First-principles data

At the DFT (PBE) level, Au2 Eu1 In1 in Fm3̄m shows a largest site-resolved magnetic moment of 6.67 μ_B, a saturation magnetisation μ_0M_s of 0.00 T, an absolute spin polarisation at the Fermi level of 0.0 % and an energy by which FM order is favored over the best competing order of -11 meV per magnetic atom.
At the r²SCAN+U level, CrVSiO5 in C2/c shows a largest site-resolved magnetic moment of 2.41 μ_B, a saturation magnetisation μ_0M_s of 0.00 T and an energy by which FM order is favored over the best competing order of -107 meV per magnetic atom.
At the r²SCAN+U level, F6 Mo1 Nb1 in Fm3̄m shows a largest site-resolved magnetic moment of 1.70 μ_B, a saturation magnetisation μ_0M_s of 0.08 T and an energy by which FM order is favored over the best competing order of -85 meV per magnetic atom.
At the r2SCAN meta-GGA level, Ag1 Cr1 Se2 in P6₃mc shows a largest site-resolved magnetic moment of 2.94 μ_B, a saturation magnetisation μ_0M_s of 0.00 T and an energy by which FM order is favored over the best competing order of -2 meV per magnetic atom. Experiment gives Ag1 Cr1 Se2 (R3m) an ordered moment of 2.7 μB (for Cr, neutron diffraction). Experiment gives Ag1 Cr1 Se2 (hexagonal delafossite-type, polar R3m) a saturation moment per atom of 0.7 μB (single crystal, in a saturating field, pulsed-field magnetization).
At the DFT (PBE) level, As2 Cr1 Mn1 in P2₁/m shows a largest site-resolved magnetic moment of 2.13 μ_B, a saturation magnetisation μ_0M_s of 0.00 T, an absolute spin polarisation at the Fermi level of 0.0 % and an energy by which FM order is favored over the best competing order of -14 meV per magnetic atom.
According to r2SCAN meta-GGA, Gd2 Se4 Sn1 in Fdd2 has a largest site-resolved magnetic moment of 6.99 μ_B, a saturation magnetisation μ_0M_s of 0.00 T and an energy by which FM order is favored over the best competing order of -2 meV per magnetic atom.
According to r2SCAN meta-GGA, Cu2 Mn1 Zn1 in Fm3̄m has a largest site-resolved magnetic moment of 3.84 μ_B, a saturation magnetisation μ_0M_s of 0.90 T, an absolute spin polarisation at the Fermi level of 30 % and an energy by which FM order is favored over the best competing order of 71.9 meV per magnetic atom.
At the r2SCAN meta-GGA level, Be1 Cs2 Cu1 F6 in Pc (remark: the magnetic order is undecided) shows a largest site-resolved magnetic moment of 0.75 μ_B, a saturation magnetisation μ_0M_s of 0.06 T and an energy by which FM order is favored over the best competing order of 0.0 meV per magnetic atom.
At the r2SCAN meta-GGA level, Co1 Ga1 Sc1 in Pnma shows a largest site-resolved magnetic moment of 0.92 μ_B, a saturation magnetisation μ_0M_s of 0.00 T, an absolute spin polarisation at the Fermi level of 0.0 % and an energy by which FM order is favored over the best competing order of -17 meV per magnetic atom.
According to r²SCAN+U, F6 Fe1 Sc1 in Imma has a largest site-resolved magnetic moment of 4.11 μ_B, a saturation magnetisation μ_0M_s of 0.00 T and an energy by which FM order is favored over the best competing order of -43 meV per magnetic atom.
According to r2SCAN meta-GGA, Cu4O5 in C2/c has a largest site-resolved magnetic moment of 0.51 μ_B, a saturation magnetisation μ_0M_s of 0.00 T and an energy by which FM order is favored over the best competing order of -45 meV per magnetic atom.
At the r2SCAN meta-GGA level, Ni1 Sr8 Y1 in P3̄m1 shows a largest site-resolved magnetic moment of 0.09 μ_B, a saturation magnetisation μ_0M_s of 0.00 T, an absolute spin polarisation at the Fermi level of 41 % and an energy by which FM order is favored over the best competing order of 291 meV per magnetic atom.
According to DFT (PBE), GdSiB in P-6m2 has a largest site-resolved magnetic moment of 6.94 μ_B, a saturation magnetisation μ_0M_s of 0.00 T, an absolute spin polarisation at the Fermi level of 0.0 % and an energy by which FM order is favored over the best competing order of -14 meV per magnetic atom.
At the r2SCAN meta-GGA level, Be2 Ni2 Pd1 in P4/mmm shows a largest site-resolved magnetic moment of 0.69 μ_B, a saturation magnetisation μ_0M_s of 0.00 T, an absolute spin polarisation at the Fermi level of 0.0 % and an energy by which FM order is favored over the best competing order of -9.3 meV per magnetic atom.
According to r²SCAN+rVV10, Cs2CrI4 in P21/c has a largest site-resolved magnetic moment of 3.71 μ_B, a saturation magnetisation μ_0M_s of 0.00 T and an energy by which FM order is favored over the best competing order of -2 meV per magnetic atom.
According to r²SCAN+rVV10, Br1 Gd1 I5 Y1 in P1 (remark: the magnetic order is undecided) has a largest site-resolved magnetic moment of 6.98 μ_B, a saturation magnetisation μ_0M_s of 0.25 T and an energy by which FM order is favored over the best competing order of 0.0 meV per magnetic atom.